DFT results

## intermetallic WAl$_{4}$ (Cm, monoclinic)
r2SCAN0 results
lattice parameter along the a axis: 5.221 Å
lattice constant b: 17.644 Å
c-axis lattice parameter: 5.185 Å
β: 99.64 °

## intermetallic CaBi$_{2}$ (Cmcm, orthorhombic)
AM05 results
lattice parameter along the a axis: 4.728 Å
lattice constant b: 16.855 Å
c-axis lattice parameter: 4.514 Å
experiment: a = 4.697, b = 17.069, c = 4.613 Å (diffraction, on the paper's own axes)

## ferruccite (NaBF$_{4}$)
PBE+D3 results
lattice parameter along the a axis: 6.856 Å
lattice constant b: 6.237 Å
c-axis lattice parameter: 6.863 Å
experiment: a = 6.842, b = 6.272, c = 6.795 Å (293 K, synchrotron powder XRD, on the paper's own axes)

## zircon-type HoPO$_{4}$
r2SCAN0 results
lattice parameter along the a axis: 6.830 Å
c-axis lattice parameter: 5.967 Å
experiment: a = 6.882, c = 6.025 Å (tetragonal)

## B11 TiAu (P4/nmm)
GGA-PBE results
lattice parameter along the a axis: 3.350 Å
c-axis lattice parameter: 6.112 Å
experiment: a = 3.33 Å (TiCu type (B11), room-temperature phase)

## L12 YbIn$_{3}$
r2SCAN0 results
lattice parameter along the a axis: 4.628 Å
experiment: a = 4.616 Å (ordered Cu3Au type)

## chalcostibite CuSbS2 (Pnma)
rVV10 results
lattice parameter along the a axis: 6.180 Å
lattice constant b: 3.859 Å
c-axis lattice parameter: 14.663 Å
experiment: a = 6.016, b = 3.797, c = 14.499 Å (diffraction, on the paper's own axes)

## columbite CaNb$_{2}$O$_{6}$
B3LYP results
lattice parameter along the a axis: 15.071 Å
lattice constant b: 5.935 Å
c-axis lattice parameter: 5.237 Å
experiment: a = 14.94, b = 5.73, c = 5.22 Å (single crystal, single-crystal X-ray photographs, on the paper's own axes)

## Cr2SiO4 (Fddd)
LAK results
lattice parameter along the a axis: 5.724 Å
lattice constant b: 9.814 Å
c-axis lattice parameter: 11.193 Å
experiment: a = 5.7, b = 9.585, c = 11.165 Å (diffraction, on the paper's own axes)

## 2-MnP$_{4}$ (P-1, triclinic)
PBE+D3 results
lattice parameter along the a axis: 5.059 Å
lattice constant b: 5.765 Å
c-axis lattice parameter: 5.807 Å
α: 107.41 °
β: 115.91 °
lattice angle γ: 93.88 °
experiment: a = 5.861, b = 5.104, c = 5.836 Å (diffraction, on the paper's own axes)

## rock-salt ThN (Fm-3m)
GGA-PBEsol results
lattice parameter along the a axis: 5.128 Å
experiment: a = 5.159 Å (fcc)

## chalcopyrite CdSnAs2 (I-42d)
r2SCAN+D4 results
lattice parameter along the a axis: 6.120 Å
c-axis lattice parameter: 11.978 Å
experiment: a = 6.089, c = 11.925 Å (chalcopyrite, 298 K)

## helvite (Be$_{3}$Mn$_{4}$Si$_{3}$O$_{12}$S)
SCAN results
lattice parameter along the a axis: 8.238 Å
experiment: a = 8.291 Å (helvite)

## bcc Cr
HSEsol results
lattice parameter along the a axis: 3.004 Å
experiment: a = 2.88 Å (bulk)

## full-Heusler Co$_{2}$MnSn
rVV10 results
lattice parameter along the a axis: 6.014 Å
experiment: a = 6 Å (L2_1 Heusler, bulk)

## orthorhombic PdS$_{2}$
GGA-PBE results
lattice parameter along the a axis: 5.490 Å
lattice constant b: 5.584 Å
c-axis lattice parameter: 8.813 Å
experiment: a = 5.46, b = 5.541, c = 7.531 Å (diffraction, on the paper's own axes)

## KBiSe$_{2}$ (potassium bismuth selenide) (R-3m, rhombohedral)
rVV10 results
lattice parameter along the a axis: 4.329 Å
c-axis lattice parameter: 22.973 Å
experiment: a = 4.264, c = 23.029 Å (298 K, synchrotron powder diffraction)

## ZrO2 (P42/nmc)
r2SCAN0 results
lattice parameter along the a axis: 3.581 Å
c-axis lattice parameter: 5.180 Å
experiment: a = 5.11 Å (tetragonal, face-centred fluorite-type cell)

## cubic ScF$_{3}$
vdW-DF2 results
lattice parameter along the a axis: 4.094 Å
experiment: a = 4.011 Å (ReO3 type, 298 K)

## rock-salt ThS
OFR2 results
lattice parameter along the a axis: 5.676 Å
experiment: a = 5.685 Å (cubic)

## Cs$_{2}$HgCl$_{4}$ (cesium mercury chloride) (Pnma, orthorhombic)
revPBE results
lattice parameter along the a axis: 10.289 Å
lattice constant b: 8.200 Å
c-axis lattice parameter: 14.722 Å
experiment: a = 9.82, b = 7.607, c = 13.422 Å (orthorhombic, 300 K, powder XRD, on the paper's own axes)

## Li$_{2}$Pt$_{3}$B (lithium platinum boride) (P4$_{3}$32, cubic)
PBE+D3 results
lattice parameter along the a axis: 6.745 Å
experiment: a = 6.755 Å (filled β-Mn type)

## Cs$_{2}$Hg$_{3}$I$_{8}$ (cesium mercury iodide) (Cm, monoclinic)
DFT-LDA results
lattice parameter along the a axis: 7.175 Å
lattice constant b: 21.268 Å
c-axis lattice parameter: 7.423 Å
β: 109.92 °

## LaNiC$_{2}$ (lanthanum nickel carbide) (Amm2, orthorhombic)
r²SCAN results
lattice parameter along the a axis: 4.012 Å
lattice constant b: 4.535 Å
c-axis lattice parameter: 6.115 Å
experiment: a = 3.956, b = 4.563, c = 6.204 Å (on the paper's own axes)

## inverse spinel NiFe2O4 (Imma)
r2SCAN+D3 results
remark: D3 may have made this false
lattice parameter along the a axis: 5.872 Å
lattice constant b: 5.871 Å
c-axis lattice parameter: 8.243 Å

## 1T-HfTe2 (P-3m1)
RPBE results
remark: it relaxed far from the starting structure
lattice parameter along the a axis: 4.044 Å
c-axis lattice parameter: 9.075 Å
experiment: a = 3.949, c = 6.651 Å (octahedral, metal-rich sample)

## Ba$_{3}$Cr$_{2}$O$_{8}$ (barium chromium oxide) (R-3m, rhombohedral)
GGA-PBE results
lattice parameter along the a axis: 5.804 Å
c-axis lattice parameter: 21.484 Å
experiment: a = 5.745, c = 21.388 Å (296 K, diffraction)

## monoclinic WO$_{2}$ (P2$_{1}$/c, monoclinic)
GGA-PBEsol results
lattice parameter along the a axis: 5.564 Å
lattice constant b: 4.896 Å
c-axis lattice parameter: 5.655 Å
β: 120.88 °
experiment: a = 5.575, b = 4.9, c = 5.663 Å (polycrystal, powder X-ray diffraction, on the paper's own axes)

## zinc-blende CuBr
vdW-DF2 results
lattice parameter along the a axis: 5.934 Å
experiment: a = 5.68 Å (cubic)

## Ni3Sn-type LaAl3 (P63/mmc)
r²SCAN results
lattice parameter along the a axis: 6.732 Å
c-axis lattice parameter: 4.570 Å
experiment: a = 6.667, c = 4.616 Å (hexagonal, precipitate in Ti alloy)

## α-SnSe
HSEsol results
lattice parameter along the a axis: 11.397 Å
lattice constant b: 4.101 Å
c-axis lattice parameter: 4.486 Å
experiment: a = 11.501, b = 4.153, c = 4.445 Å (orthorhombic Pnma layered, 295 K, earlier experimental crystal structure, on the paper's own axes)

## CeRhAs (cerium rhodium arsenide) (Pnma, orthorhombic)
optB86b-vdW results
lattice parameter along the a axis: 7.443 Å
lattice constant b: 4.362 Å
c-axis lattice parameter: 7.302 Å
experiment: a = 7.535, b = 4.308, c = 7.365 Å (on the paper's own axes)